Calculations on Sb replacing P (SbP) in Sc₂PAs (space group R-3m) (1-in-13 replacement) with r2SCAN+rVV10+SOC yield a N(E) within ~0.4 eV of E_F of 0.130 states/eV per atom.

With DFT (PBEsol), we obtain for P replacing Te (PTe) (site 1 of 2) in CuY₈As₃Te₄ (space group R-3m) (1-in-8 replacement) (remark: doubtful: it includes the strain energy of another functional's geometry) an energy of substitution of -0.18 eV.

With AM05, we obtain for BaCa₂La₃Ge₃Sn₃ (space group C2) (remark: doubtful: it includes the strain energy of another functional's geometry) an enthalpy of mixing ΔH_mix from the Amm2 end members CaLaGeSn and BaLaGeSn of 12.31 meV per atom.

With DFT (r2SCAN), we obtain for Sc4PtZn2Ga (space group R-3m) a N(E) within ~0.4 eV of E_F of 0.514 states/eV per atom.

Calculations on the (110) surface of Mg2Hf2Ti (space group I4/mmm) (6.4 Å film) with r2SCAN+SOC (remark: doubtful: it includes the strain energy of another functional's geometry) yield a surface energy of 1.57 J/m².

Calculations on CuAu₃ (space group Pm-3m) with r2SCAN+SOC yield a N(E) within ~0.4 eV of E_F of 0.294 states/eV per atom.

With DFT (r2SCAN), we obtain for Pt substituting for Mn in Ba3Mn2WO9 (space group P-3m1) (1 in 4) a cell parameter a of 5.719 Å, a c of 7.040 Å, an average bond length at the dopant site (6 nearest neighbors) of 2.058 Å and a ΔV/V (per-atom volumes) of 1.659 %.

Calculations on Sn₂GeSSe₅ (space group P3m1) with r2SCAN+D3(BJ) yield a cell parameter a of 3.726 Å and a c of 18.49 Å.

Calculations on Te replacing Ta (Te(Ta)) in trirutile VTa₂O₆ (with 25% tellurium) with DFT (r2SCAN) (remark: not the ground state) yield a total magnetic moment per cell of 5 μ_B and a largest local spin magnetic moment μ_spin of 1.995 μ_B.

Calculations on In2PbMnCl6 (space group R-3) with DFT (PBEsol) yield a largest local spin magnetic moment μ_spin of 4.355 μ_B.

Calculations on tetragonal yttrium oxychloride with optB88-vdW (remark: doubtful: it includes the strain energy of another functional's geometry) yield a formation energy per atom of -3.50 eV per atom. In the lab, it shows a formation enthalpy of -1020 kJ/mol (powder, 298 K, oxide melt drop solution calorimetry).

With DFT (PBEsol), we obtain for Ge replacing Sb (GeSb) in SrBaSbI (space group R3m) (1-in-7 replacement) a total magnetic moment per cell of 1 μ_B and a largest local spin magnetic moment μ_spin of 0.125 μ_B.

Calculations on Al₈Ti (space group I4/mmm) with DFT (LDA) (remark: without LO-TO splitting) yield an ω_max(Γ) of 305 cm-1.

Calculations on MgSc2Hf (space group P4/mmm) with DFT (PBEsol) yield a C13 of 47.33 GPa, a C33 of 85.09 GPa, a C44 of 58.16 GPa, a Poisson's ratio ν_H in the Hill approximation of 0.254, a polycrystalline longitudinal sound velocity of 4.525 km s⁻¹ and a S-wave velocity of the polycrystalline material of 2.597 km s⁻¹.

With MACE-MPA-0 (machine-learned potential), we obtain for a neutral vacant Ge site (VGe) in Ta₃Ge₂ (space group P4/mbm) (30-atom supercell, Ge-rich conditions) a formation enthalpy of 1.75 eV.

With DFT (PBEsol), we obtain for the (100) surface of Cd₄AsSe₂I (space group I-42m) (film 15.6 angstroms in thickness) a surface energy of 0.38 J/m².

With DFT (r2SCAN), we obtain for the (11-20) surface of ZnCdMgSe₃ (space group P3m1) (film 10.4 angstroms in thickness) a surface energy of 0.41 J/m².

Calculations on the (001) surface of AgYMg₄ (space group Pmma) (film 22.9 angstroms in thickness) with DFT (PBEsol) yield a N(E) within ~0.2 eV of E_F of 0.598 states/eV per atom.

Calculations on Pb replacing S (PbS) in orthorhombic indium monosulfide (1-in-16 replacement) with DFT (PBEsol) yield a calculated maximum bandgap in the neighbourhood of the Fermi energy of 0.268 eV and a calculated HOMO-LUMO energy gap ΔE_HL of 0.153 eV. Experiment gives undoped InS (Pnnm) a band gap of 1.9 eV (single crystal, 300 K, optical measurements).

Calculations on the (11-20) surface of LaNiO3 (space group R-3c) (5.4 Å film) with AM05 yield a net magnetic moment μ of 0.21 μB per atom.

Calculations on a neutral vacant As site (VAs) (site 5 of 8) in Al₂Ga₅InAs₈ (space group R3m) (48-site supercell) with hybrid DFT (HSE06) (remark: doubtful: a hybrid seldom loses a moment, so this one has probably kept a false state from its start) yield a calculated maximum bandgap in the neighbourhood of the Fermi energy of 0.798 eV, a calculated HOMO-LUMO energy gap ΔE_HL of 0.000 eV, a total magnetic moment per cell of 0.000 μ_B and a largest local spin magnetic moment μ_spin of 0.000 μ_B.

With HISS, we obtain for Co replacing Cu (CoCu) in wurtzite-stannite copper zinc germanium sulfide (space group Pmn2₁) (with 25% cobalt) a calculated maximum bandgap in the neighbourhood of the Fermi energy of 1.827 eV, a calculated HOMO-LUMO energy gap ΔE_HL of 1.827 eV, a total magnetic moment per cell of 2 μ_B and a largest local spin magnetic moment μ_spin of 1.863 μ_B. When undoped Cu2ZnGeS4 (orthorhombic, Pmn21) is measured, the band gap is 2.1 eV.

Calculations on As replacing Sn (AsSn) in BiSnBa₂O₆ (space group Fm-3m) (1-in-4 replacement) with r2SCAN+SOC yield a N(E) within ~0.4 eV of E_F of 0.069 states/eV per atom.

With DFT (r2SCAN), we obtain for K replacing Sr (KSr) (next to 1 Br, 2 Cl and 3 P) in Sr₄P₂ClBr (space group P2/m) (1-in-16 replacement) a cell parameter a of 7.736 Å, a lattice parameter b of 4.428 Å, a c of 7.727 Å, an average bond length at the dopant site (6 nearest neighbors) of 3.265 Å and a ΔV/V (per-atom volumes) of 0.451 %.